Simulation summary

* CdS4Zn3 [P3m1, trigonal]: HSE06@PBE theoretical direct gap E_g,dir 2.509 eV [observed: Cd0.25Zn0.75S (alloy, P63mc): band gap 3.2 eV (film, optical absorption)]
* Ge4SnTe5 [Cm, monoclinic]: HSEsol (remark: doubtful: the step to a band edge, which was taken from another method's bands, may not hold here) theoretical direct gap E_g,dir 0.483 eV
* WMoSe4 [Pmma], sheet, 2 layers: HSE06 hybrid DFT theoretical direct gap E_g,dir 1.873 eV [observed: bulk WMoSe4 (alloy, P63/mmc): smallest direct gap 1.6 eV (80 K, reflectance)]
* 3R-MoSSe [R3m], sheet, 1 layer: HSE06@PBE theoretical direct gap E_g,dir 2.321 eV
* PtSSe3Sn [Pm, monoclinic], 2D slab, 1 layer: HSE06 hybrid DFT theoretical direct gap E_g,dir 1.925 eV
* chalcopyrite AlCuSe2, (110) slab, 7.9 Å film: DFT (PBEsol) theoretical direct gap E_g,dir 1.593 eV [observed: bulk AlCuSe2 (chalcopyrite, I-42d): band gap 2.67 eV (298 K)]
* Cd2PCl [R3m], (11-20) surface, 10.8 Å film: HSE06+D3(BJ) theoretical direct gap E_g,dir 1.648 eV
* SSeW [Cm, monoclinic]: PBE+D3(BJ) theoretical direct gap E_g,dir 1.343 eV [observed: SSeW (alloy, P63/mmc): optical gap 1.77 eV (1 layer, micro-photoluminescence peak)]
* alpha-LiGaO2 [R-3m]: optB88-vdW theoretical direct gap E_g,dir 4.234 eV [observed: LiGaO2 (orthorhombic, Pna21): band gap 5.6 eV]
* As2BaGa2 [P21/c, monoclinic], (010) slab, 10.1 Å film: PBE0@PBE theoretical direct gap E_g,dir 1.948 eV
* CdS2Zn [R3m, rhombohedral], (11-20) slab, 7.9 Å film: HSE06 hybrid DFT theoretical direct gap E_g,dir 3.143 eV
* AlAs [Pa-3], (001) surface, 3.5 Å film: HSE06@PBE theoretical direct gap E_g,dir 2.900 eV [observed: bulk AlAs (cubic, F-43m): smallest direct gap 2.95 eV]
* MoSTe [Cm, monoclinic], 2D slab, 1 layer: HSE06@PBE theoretical direct gap E_g,dir 1.770 eV
* YAlO3, (11-20) film, about 11 Å thick (on the ordered crystal's own axes): HSE06@PBE theoretical direct gap E_g,dir 5.666 eV
* LaBO3, (010) film, about 8 Å thick: DFT (PBEsol) theoretical direct gap E_g,dir 3.556 eV
* AgAsBiI [R3m, rhombohedral], (11-20) slab, 10.4 Å film: PBE+D3(BJ) (remark: doubtful: the cells may differ in a second way, such as a distortion that only some of them made, so their differences needn't come from the stated change) theoretical direct gap E_g,dir 0.965 eV